Calculated properties

SnAg₄In₃ (P6̄m2)
functional: r2SCAN meta-GGA
volume: 21.5 A^3/atom

ordered In₀.₂₅Ga₀.₇₅P₀.₂₅Sb₀.₇₅ (P3m1), +2% strain applied along the [0001] axis
functional: HSE12+SOC
volume: 28.3 A^3/atom

TiNb₂MoN₄ (P3m1)
functional: HSEsol
average DOS within approximately ±0.2 eV of the Fermi level: 0.292 states/eV per atom

Sn₃PbGe₈ (Cm)
functional: r2SCAN meta-GGA
formation energy per atom: 0.10 eV/atom

Co₂NiIn₃ (P4/mmm)
functional: HISS
calculated band gap: 0.00 eV

CuSiP₂ (I4̄2d)
functional: DFT (PBEsol)
average DOS within approximately ±0.2 eV of the Fermi level: 0.529 states/eV per atom
elastic modulus C11: 104.9 GPa
elastic modulus C12: 114.7 GPa
elastic modulus C13: 88.35 GPa
elastic modulus C33: 138.7 GPa
elastic modulus C44: 24.36 GPa

NaCl₂ (I4/mmm)
functional: HSE06 hybrid DFT
calculated minimum direct band gap: 4.301 eV

Ge₂TeS₂ (Cc)
functional: DFT (PBEsol)
orientationally averaged electronic relative permittivity εr,∞: 7.644
directionally averaged long-wavelength refractive index: 2.765

Pb₅Sn₃ (R3m)
functional: SevenNet-l3i5 (machine-learned potential)
isotropic shear modulus μ (Hill approximation): 2.58 GPa
Hill Young's modulus EH: 7.51 GPa
elastic modulus C11: 30.21 GPa
elastic modulus C12: 27.05 GPa
elastic modulus C13: 29.12 GPa
elastic modulus C33: 39.73 GPa

Y2In3Ga3P8 (P3m1)
functional: PET-OMat-S (machine-learned potential)
remark: without LO-TO splitting
maximum zone-center phonon frequency (no LO-TO splitting): 365 cm^-1

K₃ZnF₆ (P1̄), biaxially strained by +3% in the (001) plane
functional: r2SCAN meta-GGA
remark: without LO-TO splitting
maximum zone-center phonon frequency (no LO-TO splitting): 455 cm^-1

Cu₄SnPbS₆ (Cm)
functional: DFT-LDA
remark: doubtful: it includes the strain energy of another functional's geometry
formation energy per atom: -0.37 eV/atom

CaHgBr2 (R-3m)
functional: r2SCAN meta-GGA
lowest zone-center optical phonon frequency (negative if imaginary): 15.91 cm^-1
orientationally averaged electronic relative permittivity εr,∞: 3.265
directionally averaged long-wavelength refractive index: 1.807
birefringence Δn (ne − no): -0.061

ordered Na₀.₅Li₀.₅AuF₄ (C2/m), +3.6% biaxial strain parallel to (001), zero out-of-plane strain
functional: G0W0+BSE
EB of the lowest-lying direct exciton: 4.862 eV

Cu₂HgGeS₂Te₂ (Fmm2), biaxially strained by +1.6% in the (010) plane
functional: DFT (PBEsol)
calculated band gap: 0.00 eV

ordered In₀.₅Ga₀.₂₅Al₀.₂₅P (P3m1), at p = 4 GPa
functional: GFN1-xTB (tight binding)
remark: without LO-TO splitting
maximum zone-center phonon frequency (no LO-TO splitting): 413 cm^-1

ordered Al₀.₂₅Ga₀.₇₅N (Amm2)
functional: r2SCAN meta-GGA
volume: 11.6 A^3/atom

Ba3SrTa2O9 (P63/m)
functional: r²SCAN+D3(BJ)
volume: 16.3 A^3/atom
experiment: volume = 16.35 Å³/atom (diffraction)

VPt (Pm3̄m)
functional: r2SCAN meta-GGA
average DOS within approximately ±0.2 eV of the Fermi level: 1.238 states/eV per atom
largest on-site spin moment: 2.156 μB

hcp In (P63/mmc)
functional: r2SCAN meta-GGA
ρλ figure of merit for basal-plane transport: 8.014 10⁻¹⁶ Ω m²
ρ0 × λ (∥ c): 6.396 10⁻¹⁶ Ω m²

Na2LiAlH6 (Fm-3m)
functional: DFT (PBEsol)
highest phonon frequency at q = 0 for the cell used in the calculation: 1643 cm^-1

BaPdSi₃ (Fmm2)
functional: r2SCAN meta-GGA
volume: 20.0 A^3/atom

Li2BeZnSb2 (P-4m2)
functional: DFT (PBEsol)
formation energy per atom: -0.24 eV/atom

ordered Ge₀.₅Si₀.₅SSe (C2)
functional: DFT-LDA
isotropic shear modulus μ (Hill approximation): 16.07 GPa
Hill Young's modulus EH: 40.03 GPa
Voigt-Reuss-Hill Poisson ratio ν_VRH: 0.246
longitudinal wave velocity of the polycrystalline aggregate: 3.515 km/s
polycrystalline transverse sound velocity: 2.041 km/s

CaFe₃ZnAl (P2/m)
functional: r²SCAN+rVV10
volume: 16.0 A^3/atom

purple plague (AuAl₂)
functional: GW (G0W0 from PBE)
calculated band gap: 0.00 eV
experiment: band gap = 0 eV (a metal, no gap)

MgAcGeBr (R3̄m)
functional: r²SCAN+D3(BJ)
volume: 30.7 A^3/atom

AlPOTeSe₂ (P1)
functional: TM
formation energy per atom: -0.74 eV/atom

CaCO₃ (Imm2)
functional: rSCAN
remark: doubtful: it includes the strain energy of another functional's geometry
formation energy per atom: -2.42 eV/atom
experiment: CaCO3 (marble (calcite), R-3c): formation enthalpy = -1207 kJ/mol, or -2.502 eV/atom (298 K)

Ta2W3Mo2 (R-3m)
functional: PET-MAD-S 1.6 (machine-learned potential)
remark: without LO-TO splitting
maximum zone-center phonon frequency (no LO-TO splitting): 217 cm^-1

Ni3Sn4 (C2/m), +2.4% shear strain between [010] and [100]
functional: r2SCAN meta-GGA
lowest zone-center optical phonon frequency (negative if imaginary): 96.68 cm^-1

Cu₂CrS₄ (I4̄2m)
functional: rVV10
calculated band gap: 0.25 eV